Calculated properties

crystal  symmetry  system  method  remark  result  experimental value
Na  P63/mmc  (0001) surface, 9.3 Å film  PBEsol  -  distance between the film's outermost nuclei 6.155 Å  -
InGaAlP3  P3m1  (11-20) surface, 7.9 Å film  PBE  -  electron affinity 4.0 eV  -
Mo2Co2Ni  I4/mmm  (110)-oriented surface, film thickness 5.5 Å  PBEsol  -  density of states within about 0.2 eV of the Fermi level 1.418 states/eV per atom; spin polarisation near the Fermi level -48.25 %; largest spin moment on one atom 1.445 μB  -
Ge2PbC3  P3m1  neutral copper interstitial, 24-site supercell, all Δμ = 0 relative to the elemental phases  r2SCAN  -  formation energy 3.7 eV  -
Mg4I5Br3  -  free-standing 2D crystal  HSE06@PBE  -  electron affinity 2.2 eV  -
SnSi2  P3m1  neutral Si vacancy (next to 1 Si and 3 Sn), 24-atom cell, Si-rich  PBE  doubtful  formation energy 1.5 eV  -
LaNbO4  I41/a  neutral Nb interstitial, 24-atom cell  HSE06@PBE  -  calculated widest gap near the Fermi level 3.309 eV; calculated gap between filled and empty levels 1.155 eV; net spin moment of the cell 1 μB; largest spin moment on one atom 0.370 μB  undoped LaNbO4 (monoclinic fergusonite, C2/c): band gap 4.35 eV (powder, UV-vis diffuse reflectance)
Sb2S3 (antimony sulfide)  R-3m  free-standing 2D crystal, number of layers: 2  LDA  -  calculated band gap 0.4 eV  bulk Sb2S3 (orthorhombic): band gap 1.7 eV (0 K, approximate)
Hf5ZrAlGaN2  Cm  -  r2SCAN  doubtful: it includes the strain energy of another functional's geometry  energy of mixing from Hf5ZrAl2N2 and Hf5ZrGa2N2 in the Cm structure 0.113 meV/atom  -
Cs2GeF6 (cesium hexafluorogermanate)  Fm-3m  -  PBE  -  highest zone-centre vibration of the computed cell 552.2 cm⁻¹  -
Ta  Im-3m  (111) surface, 10.4 Å film  PBEsol  -  density of states within about 0.2 eV of the Fermi level 1.088 states/eV per atom  -
Co2AgCu2  C2/m  -  EAM (force field)  -  shear modulus (Hill average) 31.25 GPa; Young's modulus (Hill average) 86.78 GPa; Poisson's ratio (Hill average) 0.389; longitudinal speed of sound in a polycrystal 4.340 km/s; transverse speed of sound in a polycrystal 1.853 km/s; elastic Debye temperature 266.0 K  -